DFT results

[MACE-MPA-0 (machine-learned potential)] rutile MgF2 (space group P42/mnm), at 5 GPa: volume = 10.8 Å³ per atom [experiment: MgF2 (P42/mnm) at ambient pressure: volume 10.73 Å³/atom (diffraction)]
[PBEsol] NbO2 (space group Imma): density of states within about 0.4 eV of the Fermi level = 0.234 states/eV per atom
[PET-OMat-S (machine-learned potential)] monoclinic SnGe2Si3N8 (space group Pm, monoclinic), +2% uniaxial strain along [001], other dimensions held: energy relative to the unstrained cell = 4.323 meV/atom, uniaxial stress, positive in tension = 5.587 GPa
[PBE0@PBE] monoclinic Zn3STe2 (space group Cm, monoclinic): calculated smallest direct gap = 2.143 eV
[r²SCAN] rhombohedral Ti5C2N3 (space group R-3m, rhombohedral): density of states within about 0.2 eV of the Fermi level = 0.313 states/eV per atom
[PBE] orthorhombic MnCoPt2Ni4 (space group Pmm2, orthorhombic): net magnetic moment = 1.12 μB per atom
[PBEsol] germanium monosulfide, freestanding sheet, +1.5% biaxial strain in its plane: electron affinity = 3.32 eV
[HSE06@PBE] HfZr3O8 (space group P-4m2), -4.5% biaxial strain in the (001) plane, other dimensions held: calculated smallest direct gap = 6.404 eV
[HSE06@PBE] cubic Ba3GeTe4 (space group Pm-3m, cubic) (remark: doubtful: the k-mesh, or the interpolation on it, may be too coarse): calculated band gap = 0.95 eV
[PBE+U] trigonal Co2Zn2Nb2O9 (space group P-3c1, trigonal): volume = 11.4 Å³ per atom
[LDA] trigonal lanthanum yttrium oxide (space group P-3m1, trigonal), +3.6% biaxial strain in the (0001) plane: lowest optical phonon at the zone centre (negative if imaginary) = 80.84 cm⁻¹, mean electronic relative permittivity = 4.831, long-wavelength refractive index (mean over directions) = 2.198, birefringence (extraordinary less ordinary index) = 0.007
[PBEsol] LiBiZr2O6 (space group R3): calculated band gap = 3.10 eV
[GFN1-xTB (tight binding)] GeSi3C4 (space group Pmm2), at 1 GPa: density of states within about 0.2 eV of the Fermi level = 0.223 states/eV per atom
[PBEsol] monoclinic Zr3Ti4N7 (space group C2/m, monoclinic), -0.8% uniaxial strain along [001]: longest distance from N to its first shell of neighbours = 2.273 Å, mean transverse strain = 0.178 %
[BLYP] elpasolite Cs2LiLaBr6 (space group Fm-3m): formation energy = -2.13 eV per atom
[LAK] cubic zinc selenide: volume = 23.8 Å³ per atom [experiment: volume 22.55 Å³/atom (diffraction)]